First-principles data

Compound & Space group & Case & measured & Method & Remark & Result \\
\hline
Ti2MoSi6 & C222 & - & - & DFT-LDA & - & formation energy per atom -0.7 eV per atom \\
BaCu3O4 & Cmmm & +3% biaxial strain parallel to (010) & - & GGA-PBEsol & - & DOS near EF (about ±0.2 eV) 0.342 states/eV per atom; DOS spin polarization near EF -0.23 %; largest on-site spin moment 0.189 μ_B; strain energy 11.94 meV per atom; mean biaxial stress (tension positive) 4.146 GPa \\
Ag4H3F & I4/mmm & - & - & WC & - & DOS near EF (about ±0.2 eV) 0.058 states/eV per atom \\
YVO4 & I41/amd & - & thermal conductivity 12.1 W/(m K) (along c, 295 K, quasi-one-dimensional flash method), thermal conductivity 8.9 W/(m K) (in the basal plane, 295 K, quasi-one-dimensional flash method), thermal conductivity 9.5 W/(m K) (single crystal, along c, undoped, approximate literature average) & r2SCAN meta-GGA & - & orientation-averaged phonon thermal conductivity at 300 K 9.336 W m-1 K-1; κL perpendicular to c at 300 K 8.212 W m-1 K-1; c-axis lattice thermal conductivity at 300 K 11.58 W m-1 K-1; directionally averaged lattice thermal conductivity at 300 K without isotope scattering 9.347 W m-1 K-1 \\
zinc-blende CdTe & - & uniaxial strain ∥ [110]: +1.6% & unstrained CdTe (F-43m): band gap 1.45 eV (298 K) & HSE06 hybrid DFT & - & calculated minimum direct energy gap 1.445 eV; strain energy 1.144 meV per atom; uniaxial stress (tension positive) 0.648 GPa \\
Os2O5 & C2/m & - & - & HSE06 hybrid DFT & - & formation energy per atom -0.7 eV per atom \\
V6SnSb & Pm-3 & - & - & PET-OMat-S (machine-learned potential) & - & compression modulus 153 GPa \\
YScGa2N4 & P4mm & - & - & HSE06 hybrid DFT & - & calculated minimum direct energy gap 1.554 eV \\
Ti2MoPd & Fm-3m & - & - & r2SCAN meta-GGA & - & DOS near EF (about ±0.2 eV) 0.404 states/eV per atom; average Fermi velocity 3.776 10⁵ m/s; free-carrier plasma energy averaged over all directions 3.507 eV; ⟨ρλ⟩ (orientational average) 17.10 10⁻¹⁶ Ω m² \\
HfAgGa & Amm2 & - & - & HSE06 hybrid DFT & - & calculated bandgap 0.0 eV \\
Ti2V3CN4 & P-6m2 & - & - & PBEsol+SOC & - & DOS near EF (about ±0.2 eV) 0.512 states/eV per atom; largest on-site spin moment 0.307 μ_B; largest magnitude of the atomic orbital moment μL 0.004 μ_B \\
SrHfCu4Al2 & P-6m2 & - & - & GGA-PBEsol & - & formation energy per atom -0.2 eV per atom \\
AlB2P2As & I-4m2 & +2% biaxial strain parallel to (001) & - & r2SCAN-L & - & volume 16 Å^3/atom \\
Sn7Si9 & R3m & - & - & DFT-LDA & doubtful: it includes the strain energy of another functional's geometry & formation energy per atom 0.2 eV per atom \\
Zn2Y & Fd-3m & - & Zn2Y (Imma): formation enthalpy -143.8 kJ/mol, or -0.4968 eV/atom (powder, 298 K, zinc vapour pressure by dew point) & GGA-PBEsol & - & formation energy per atom -0.4 eV per atom \\
CsRb2BiF6 & R3 & - & - & PET-MAD-S 1.6 (machine-learned potential) & without LO-TO splitting & maximum zone-center phonon frequency (no LO-TO splitting) 412 1/cm \\